First-principles data

At the DFT (r2SCAN) level, a selenium atom occupying an antimony lattice site (SeSb) in In₆P₂As₃Sb (P-4m2) (1 out of 4) shows a substitution energy of -0.38 eV. According to DFT (PBEsol), ordered CdSe₀.₂Te₀.₈ (Imm2) has a lowest optical phonon at the zone centre (negative if imaginary) of 29.29 cm⁻¹. According to MACE-MPA-0 (machine-learned potential), Sn₄Ge₁₀SiC (P1) has a longitudinal speed of sound in a polycrystal of 4.293 km/s, a transverse speed of sound in a polycrystal of 2.254 km/s and an elastic Debye temperature of 259.3 K. According to optPBE-vdW, a silver atom occupying an indium lattice site (AgIn) in WZ indium phosphide (1 out of 24) has a theoretical widest gap near the Fermi level of 0.291 eV and a theoretical gap between filled and empty levels of 0.000 eV. In experiments on InP (P63mc), the band gap is 1.42 eV (nanostructure, 300 K, photoluminescence). At the DFT (r2SCAN) level, a (0001) film of Mg2Sc3Pd4 (about 9 Å thick (on the ordered crystal's own axes), with Y for the outermost Sc) shows a work function of 2.57 eV. According to DFT (LDA), RhSn4 (Ccce) (remark: doubtful: it includes the strain energy of another functional's geometry) has a formation energy of -0.29 eV per atom. According to r2SCAN+rVV10, a bismuth atom occupying a selenium lattice site (BiSe) (site 8 of 10) in Ta₂Nb₂MoSe₁₀ (Cm) (1 out of 30) has a density of states within about 0.4 eV of the Fermi level of 0.538 states/eV per atom. According to DFT (r2SCAN), Y₆In₂C (Fm-3m) has a lattice constant a of 9.811 Å, a density of 5.451 g/cm³, a mean distance to the nearest neighbour of 2.639 Å and a shortest distance between two atoms of 2.402 Å.